Simulation summary

Task: estimate the PBEsol result for wurtzite GaN with La on 33.3% of the cation sites ((0001) film at +2% biaxial strain, one quasi-random Ga32La16N48 cell) (remark: not checked against measurements).
Answer: lattice constant a 3.500 Å and lattice constant c 5.399 Å

Measurements on LiCu2Si (Fm-3m) find a = 5.776 Å (diffraction).
Task: estimate the RPBE result for LiCu2Si (Fm-3m).
Answer: a 5.8246 Å

Q: What does r2SCAN+rVV10 give for oxygen-deficient Al-doped rutile TiO2 (2 Ti-site Al and 1 O vacancy in 8 f.u.) (coherent epitaxial (101) film on SnO2, most stable of the arrangements tested, P1 structure, in the ideal rutile frame) (remark: not checked against measurements)?
A: The a is 4.721 Å, the b-axis lattice constant is 4.748 Å, the lattice parameter c is 2.919 Å, the volume per f.u. is 32.62 Å3 and the max(abs(α − 90°), abs(β − 90°), abs(γ − 90°)) is 3.7 deg.

Q: What does r2SCAN+rVV10 give for perovskite-type SrSnO3 ((111) film at 0% biaxial strain, space group Pnma, pseudocubic axes a ≤ b ≤ c) (remark: not checked against measurements)?
A: The a is 4.035 Å, the b-axis lattice constant is 4.039 Å, the lattice parameter c is 4.039 Å, the volume per f.u. is 65.83 Å3 and the average cation–anion–cation bond angle between linked octahedra is 158.0 deg.

Experiment gives SrZn2Ge2 (I4/mmm) a = 4.391, c = 10.632 Å (powder XRD).
Task: estimate the r²SCAN result for SrZn2Ge2 (I4/mmm).
Answer: a 4.388 Å and lattice parameter c 10.522 Å

In the lab, Li2AuGa (F-43m) shows a = 6.188 Å.
Task: estimate the r²SCAN result for Li2AuGa (F-43m).
Answer: a 6.171 Å

Task: estimate the PBEsol result for boron-doped Al0.67Sc0.33N, hexagonal BN-like polymorph with planarity enforced, 8.33% cation-site doping (ε_xx = ε_yy = +3% referred to the wurtzite phase's (0001) plane, one SQS realization, Al28Sc16B4N48) (remark: not checked against measurements).
Answer: lattice constant a 3.350 Å and lattice constant c 4.416 Å

Q: What does r2SCAN+rVV10 give for the 8-formula-unit BaTiO3 perovskite supercell with 5 Ca substituted for Ba (orthorhombic Pmm2, single special quasirandom structure, stress-free, pseudocubic axes a ≤ b ≤ c) (remark: not checked against measurements)?
A: The a is 3.857 Å, the b-axis lattice constant is 3.864 Å, the lattice parameter c is 3.996 Å and the volume per f.u. is 59.56 Å3.

Q: What does r²SCAN give for wurtzite-type GaN with boron substituted on 16.7% of the cation sites (fully relaxed, single Ga40B8N48 SQS) (remark: not checked against measurements)?
A: The lattice constant a is 3.076 Å and the lattice constant c is 5.052 Å.

Q: What does r2SCAN+rVV10 give for the polar Pca2₁ phase of ZrO2 with 6.25 cat.% Ce ((111) film, +2% biaxial strain, one Zr30Ce2O64 SQS) (remark: not checked against measurements)?
A: The lattice constant a is 5.335 Å, the b lattice parameter is 5.132 Å and the lattice constant c is 5.144 Å.

Q: What does LDA give for a (110)-stacked superlattice of SrO and BaO, both in the sodium chloride structure (2 and 2 cation planes in turn, stress-free, space group Pmmn, pseudocubic axes a ≤ b) (remark: not checked against measurements)?
A: The a is 5.254 Å, the b-axis lattice constant is 5.254 Å, the lattice parameter c is 5.255 Å, the volume per f.u. is 36.26 Å3 and the max(abs(α − 90°), abs(β − 90°), abs(γ − 90°)) is 0.8 deg.

Q: What does LDA give for wurtzite AlN with Sr on 12.5% of the cation sites and Sn on 12.5% of the cation sites (stress-free, one quasi-random Al36Sr6Sn6N48 cell) (remark: not checked against measurements)?
A: The lattice constant a is 3.237 Å and the lattice constant c is 5.172 Å.

Measurements on V2AlC (P63/mmc) find a = 2.916, c = 13.13 Å.
Task: estimate the PBEsol result for 211 MAX phase vanadium aluminium carbide.
Answer: a 2.878 Å and lattice parameter c 13.0266 Å

Q: What does PBEsol give for Si-doped zinc-blende Al0.75Sc0.25N (6.25% of cation sites) with 2.08% compensating cation vacancies (fully relaxed, single Al32Sc12Si3N48 SQS) (remark: not checked against measurements)?
A: The lattice constant a is 4.485 Å.

Q: What does r2SCAN+rVV10 give for wurtzite-type GaN with yttrium substituted on 33.3% of the cation sites ((0001) film, -1% biaxial strain, one Ga32Y16N48 SQS) (remark: not checked against measurements)?
A: The lattice constant a is 3.364 Å and the lattice constant c is 5.356 Å.

Q: What does r2SCAN+rVV10 give for perovskite-type NaTaO3 (coherently strained (001) film, biaxial ε_∥ = +1%, P21/m symmetry, referred to pseudocubic axes with b ≥ a) (remark: not checked against measurements)?
A: The a is 3.906 Å, the b-axis lattice constant is 3.906 Å, the lattice parameter c is 3.855 Å, the volume per f.u. is 58.81 Å3, the average cation–anion–cation bond angle between linked octahedra is 157.1 deg and the max(abs(α − 90°), abs(β − 90°), abs(γ − 90°)) is 0.6 deg.

Q: What does r²SCAN give for CaMgPd (Pnma) (lattice constants ordered as b < a < c)?
A: The a is 7.342 Å, the b lattice parameter is 4.300 Å and the lattice parameter c is 8.491 Å.

Q: What does r²SCAN give for zincblende GaN containing substitutional Be (4.17 at.%, cation basis) and O (4.17 at.%, anion basis) (fully relaxed, single Ga46Be2N46O2 SQS) (remark: not checked against measurements)?
A: The lattice constant a is 4.480 Å.

When Ba3Rh4Ge16 (I4/mmm) is measured, a = 6.564, c = 22.037 Å (293 K, diffraction).
Q: What does r²SCAN give for Ba3Rh4Ge16 (I4/mmm)?
A: The a is 6.568 Å and the lattice parameter c is 22.182 Å.

Q: What does r2SCAN+rVV10 give for calcium and tantalum co-doped AlN, rocksalt phase, at 25% and 12.5% of the cation sites, respectively (fully relaxed, single Al30Ca12Ta6N48 SQS) (remark: not checked against measurements)?
A: The lattice constant a is 4.405 Å.

Q: What does LDA give for an anatase-type TiO2–SiO2 superlattice with (001) stacking (P21/m phase, stress-free 2/2 cation-layer sequence, a ≤ b along the ideal anatase cell axes) (remark: not checked against measurements)?
A: The a is 3.507 Å, the b-axis lattice constant is 3.567 Å, the lattice parameter c is 9.280 Å, the volume per f.u. is 28.94 Å3 and the max(abs(α − 90°), abs(β − 90°), abs(γ − 90°)) is 4.3 deg.